Simulation summary

crystal	symmetry	case	method	result	lab value
K2MgCdP2	P-4m2	on the lattice of K2MgCdAs2	GW (G0W0 from r2SCAN)	theoretical electronic band gap 1.67 eV	-
AgInTe2	R3m	-	HSE03	DOS near E_F (about ±0.2 eV) 0.087 states/eV per atom	-
Zr4AlSiN2	P-6m2	-	GGA-PBEsol	theoretical electronic band gap 0.00 eV	-
Rb2ZrCl6	P-3m1	-	r2SCAN-L	cell volume per atom 28.0 Å³ per atom	Rb2ZrCl6 (Fm-3m): volume 29.29 Å³/atom (diffraction)
Cs2KMoBr6	Fm-3m	-	BEEF-vdW	heat of formation -1.53 eV per atom	-
SiC3O8	C2	-	DFT-LDA	theoretical electronic band gap 6.71 eV	-
CuSi2P3	Imm2	-	GGA-PBEsol	Voigt–Reuss–Hill shear modulus 55.69 GPa; E_VRH 142.1 GPa; ν_H 0.275; longitudinal wave velocity of the polycrystalline aggregate 7.349 km/s; speed of sound (shear waves, polycrystal) 4.093 km/s; Debye temperature from elastic constants 520.6 K	-
Al5P3As2	Imm2	-	r2SCAN+D3(BJ)	theoretical lowest direct bandgap 1.827 eV	-